Computed values

Crystal  Space group  Case  observed  Method  Remark  Calculated smallest direct gap [eV]
intermetallic LiZrPtIn  F4̄3m, No. 216  (001) biaxial strain, ε = +2%  -  DD-PBE0  -  1.704
CoSb3  Im-3  at 1.5 GPa  CoSb3 (skutterudite, Im-3) at ambient pressure: band gap = 0.2 eV (approximate)  DD-RSH-CAM  -  1.102
cadmium tin fluoride CdSnF₆  P312, No. 149  -  -  DFT-PBEsol  -  4.089
ordered Mg₀.₇₅Zn₀.₂₅O  Pm3̄m, No. 221  (001) biaxial strain, ε = +1%  -  N12-SX  -  5.403
Mg₂CdBN₃  P6₃/mmc, No. 194  at the lattice parameters of Mg₂ZnBN₃  -  DFT-HSE06  -  0.482
Zn2CdHgS3Se  Pm  +1.2% biaxial strain in the (001) plane  -  DFT-r2SCAN  -  0.973
Ag₂Ga₂SSe₃  C2, No. 5  (001) biaxial strain, ε = +1.6%  -  DD-r²SCANH  -  1.732
cesium thallium indium bromide Cs₂TlInBr₄  P2/m, No. 10  -  -  r²SCAN+SOC  -  2.951
magnesium cadmium zinc oxide Mg₃Cd₃Zn₂O₈  P4mm, No. 99  -  -  DFT-PBEsol  doubtful: the gap is so narrow that the bands may be crossed or inverted  1.449
lithium titanium chloride Li₂TiCl₆  R3̄, No. 148  -  -  HSE12s  -  3.837
InB₄N₅  Imm2, No. 44  at a pressure of 3 GPa  -  DFT-PBEsol  -  2.202
BeZn₄SSe₄  R3m, No. 160  -  -  GW (G0W0@PBE)  -  2.795
Y2AlInBr8  P-1  on the lattice of Y2AlInI8  -  optB86b-vdW  -  2.103
NaPbTeF  P4/nmm, No. 129  at a pressure of 6 GPa  -  MGGAC  -  1.989
strontium cadmium fluoride SrCd₂F₆  P3̄1m, No. 162  -  -  DFT (LDA)  -  4.254
Ruddlesden-Popper Ba2PbO4  I4/mmm  -  -  RS-DDH  -  3.551
cesium niobium bismuth oxide Cs₃Nb₂BiO₉  P3̄m1, No. 164  -  -  DFT-HSE06  -  1.728
c-zirconium(IV) nitride  I4̄3d, No. 220  (001) biaxial strain, ε = +2%  unstrained Zr3N4 (cubic (c-Zr3N4), I-43d): band gap = 1.6 eV  WC  -  0.544
In2Al3As5  I-4m2  -  -  DFT-HSE06  -  1.687
GeSnO4  Cc  -  -  r²SCAN+D3(BJ)  -  3.317
PS  C2/c, No. 15  at a pressure of 1 GPa  -  DD-RSH-CAM  -  3.331
Ar (argon)  Pm3̄n, No. 223  -  Ar (Fm-3m): band gap = 14.2 eV (exciton series limit in absorption and reflection)  vdW-DF2  -  7.980
HgTe (mercury telluride)  P3₂21, No. 154  -  HgTe (zincblende, F-43m): band gap = 0.0 eV (298 K, zero-gap, direct)  DFT-HSE06  -  1.039
BaPbC4N4S4  C2  -  -  DFT-r2SCAN  -  3.298